DFT results

intermetallic Ba2PtGa7 (P-4m2); r²SCAN; V/N: 22.0 Å3/atom
intermetallic NaMg4Bi3 (R-3m); r2SCAN+rVV10; V/N: 29.4 Å3/atom
strontium nickel osmium phosphide (SrNiOsP2) (I-4m2); r²SCAN; V/N: 17.8 Å3/atom
barium rhodium niobium oxide (BaRhNbO6) (C2); r²SCAN; V/N: 15.2 Å3/atom
potassium protactinium plutonium selenide (K2PaPuSe4) (P2/m); r2SCAN+rVV10; V/N: 29.8 Å3/atom
intermetallic FeNi9Pt2 (P4/mmm); r²SCAN; V/N: 11.5 Å3/atom
BaMg2N2 (P-3m1); r²SCAN; V/N: 15.7 Å3/atom
Ag3SeO3F3 (R3); r²SCAN; V/N: 13.2 Å3/atom
ytterbium aluminum chloride (YbAl2Cl8) (I4_1/acd); r2SCAN+rVV10; V/N: 28.0 Å3/atom
Sr2Ge2Bi (Cmmm); r2SCAN+rVV10; V/N: 28.5 Å3/atom
intermetallic Au8InAl2 (C2/m); r²SCAN; V/N: 17.6 Å3/atom
Y2Pd9Te (P4/mmm); r²SCAN; V/N: 17.0 Å3/atom
NiRh2F11 (Iba2); r2SCAN+U+rVV10; V/N: 13.5 Å3/atom
RbMoH2Cl8 (P-1); r2SCAN+U+rVV10; V/N: 25.6 Å3/atom
Sc6As3PS2 (C2/m); r²SCAN; V/N: 19.3 Å3/atom
Cm2MoN4 (Fddd); r²SCAN; V/N: 15.6 Å3/atom
lanthanum germanide (LaGe) (Pnma); r²SCAN; V/N: 27.0 Å3/atom [lab value: LaGe (Cmcm): volume = 26.46 Å³/atom (diffraction)]
MnZn2Ga (I4/mmm); r²SCAN; V/N: 14.3 Å3/atom
intermetallic MgFe5Rh6 (Immm); r²SCAN; V/N: 13.6 Å3/atom
strontium bismuth antimonide (Sr5Bi2Sb2) (Cmce); r2SCAN+rVV10; V/N: 36.1 Å3/atom
manganese palladium phosphide (MnPd5P) (P4/mmm); r²SCAN; V/N: 14.9 Å3/atom
FeCoPd3 (P21/m); r²SCAN; V/N: 13.8 Å3/atom
Ca2IrPtZn (Imm2); r²SCAN; V/N: 20.5 Å3/atom
intermetallic Hf2Mn3Co (R-3m); r²SCAN; V/N: 15.3 Å3/atom